Formula & Symmetry & Case & experiment & Method & Remark & Result \\
\hline
ZrNb5CN5 & P4mm & - & - & MACE-MPA-0 (machine-learned potential) & - & shear modulus (Hill average) 87.76 GPa; Young's modulus (Hill average) 239.3 GPa; elastic constant C11 456.6 GPa; elastic constant C12 313.3 GPa; elastic constant C13 175.6 GPa; elastic constant C33 417.4 GPa \\
Co2Ni2GeSi3 & Pm & - & - & DFT (PBE) & doubtful: it includes the strain energy of another functional's geometry & formation energy -0.4 eV/atom \\
TlGaSeTe & Amm2 & - & - & MACE-MPA-0 (machine-learned potential) & - & volume 31 Å³/atom \\
ScInAlN3 & Cm & (001)-plane biaxial strain: -3.6% & - & hybrid DFT (HSE06) & - & calculated smallest direct gap 2.999 eV \\
HfZrSnS6 & P3m1 & - & - & DFT (PBE) & - & density of states within about 0.2 eV of the Fermi level 0.389 states/eV per atom \\
hcp Ag & - & (0001)-plane biaxial strain: +1.5% & - & DFT (PBEsol) & - & density of states within about 0.2 eV of the Fermi level 0.290 states/eV per atom; mean Fermi velocity 12.87 10⁵ m/s; mean in-plane stress, positive in tension 2.785 GPa \\
wurtzite CdS & P63mc & - & shear modulus = 15 GPa, Young's modulus = 45 GPa, C11 = 85.65 GPa (hexagonal, single crystal, constant electric field), C12 = 50.4 GPa (greenockite, single crystal, 298 K, constant electric field), C13 = 51 GPa, C33 = 93.8 GPa (hexagonal, class 6mm) & PET-OMAD-S (machine-learned potential) & - & shear modulus (Hill average) 16.61 GPa; Young's modulus (Hill average) 45.62 GPa; elastic constant C11 83.31 GPa; elastic constant C12 52.23 GPa; elastic constant C13 44.03 GPa; elastic constant C33 94.25 GPa \\
GeSnO4 & F-43m & - & - & SevenNet-l3i5 (machine-learned potential) & - & volume 25 Å³/atom \\
FeV4TaO12 & Cmmm & - & - & DFT (PBE) & not the ground state & lattice constant a 6.505 Å; lattice constant b 6.577 Å; lattice constant c 8.761 Å; density 5.604 g/cm³; mean distance to the nearest neighbour 1.907 Å \\
alpha-HgI2 & - & (001)-plane biaxial strain: +2.4% & unstrained HgI2 (red tetragonal, P42/nmc): band gap = 2.1 eV (300 K) & vdW-DF-cx & doubtful: it relaxed to a cell whose proportions differ from the given one's by over 8% & calculated band gap 1.0 eV \\
CoNiGeSi & Pmc2_1 & uniaxial [001] strain of -3%, laterally clamped & - & DFT (PBEsol) & - & mean distance to the nearest neighbour 2.261 Å; shortest distance from Ge to its first shell of neighbours 2.294 Å; longest distance from Ge to its first shell of neighbours 2.647 Å \\
YMo6S8 & R-3 & - & - & SevenNet-l3i5 (machine-learned potential) & - & volume 18 Å³/atom \\
MoW3 & Fm-3m & (001)-plane biaxial strain: -2% & - & optB88-vdW & - & volume 16 Å³/atom \\
Si6GeSn5 & P3m1 & - & - & DFT (PBE) & without LO-TO splitting & highest zone-center phonon frequency 443 cm-1 \\
TiSi2O6 & C222 & - & - & mBJ & doubtful & mean electron effective mass 6.29 m_e \\
MgZnGe2O6 & R3 & - & - & DFT (r2SCAN) & - & elastic Debye temperature 617.2 K \\